Simulation summary

Q: What does DFT-r2SCAN give for Al2InP3 (space group P3m1, no. 156) ((0001) plane strained biaxially by +1%)?
A: The volume is 22.5 Å³/atom.

Q: What does DFT-r2SCAN give for Cd2Pt4Y3Ca (space group C2, no. 5)?
A: The volume is 21.8 Å³/atom.

Task: estimate the AM05 result for BNbO4 (space group I-4, no. 82).
Answer: volume 18.3 Å³/atom
As measured, BNbO4 (I41/amd) has a volume of 8.81 Å³/atom (diffraction).

Task: estimate the DFT-PBEsol result for Ru2MoNb3 (space group Cmmm, no. 65) ((001) plane strained biaxially by +0.75%).
Answer: volume 15.8 Å³/atom

Task: estimate the DFT (LDA) result for CuLaGe2 (space group R-3m, no. 166).
Answer: volume 19.2 Å³/atom

Task: estimate the SevenNet-0 (machine-learned potential) result for Sn3Co2Ge (space group Pn-3m, no. 224).
Answer: volume 19.0 Å³/atom

Q: What does DFT (LDA) give for NiBaS3 (space group P6_3/mmc, no. 194)?
A: The volume is 19.8 Å³/atom.

Q: What does DFT-PBEsol give for TiPdNiIn (space group F-43m)?
A: The volume is 15.0 Å³/atom.

Q: What does DFT-PBEsol give for TiCa2O4 (space group I4/mmm, no. 139)?
A: The volume is 12.3 Å³/atom.

Task: estimate the DFT-PBEsol result for La4Ba3O9 (space group R32, no. 155).
Answer: volume 19.2 Å³/atom

Q: What does HISS give for Ga4AlAs3Sb2 (space group R3m) (+1.2% biaxial strain in the (10-10) plane)?
A: The volume is 25.2 Å³/atom.

Q: What does DFT-PBEsol give for BAl3N2As2 (space group P3m1, no. 156)?
A: The volume is 14.2 Å³/atom.

Q: What does DFT-PBEsol give for AlInSc2N4 (space group P2/m, no. 10)?
A: The volume is 10.9 Å³/atom.

Q: What does DFT-r2SCAN give for Zn5S4Te (space group P3m1, no. 156) (-2% uniaxial deformation along [1-100])?
A: The volume is 21.1 Å³/atom.

Q: What does DFT-r2SCAN give for MoTi5C3N3 (space group P3m1, no. 156)?
A: The volume is 9.9 Å³/atom.

Task: estimate the DFT-r2SCAN result for Li8SF6 (space group R-3, no. 148).
Answer: volume 10.5 Å³/atom